Within DFT (r2SCAN), Sr8PtIn2 (space group C2/m) is found to have a mean Bader basin volume (Sr) of 27.3 Å³, a mean Bader basin volume (Pt) of 64.2 Å³ and a mean Bader basin volume (In) of 71.0 Å³. Na3Bi (space group Fm-3m) was studied in r2SCAN+rVV10, where its theoretical band gap equals 0.3 eV. Measurements on Na3Bi (6-layer polytype, P63/mmc) find a band gap of 0.07 eV (film, 3 layers, 4.5 K, scanning tunnelling spectroscopy).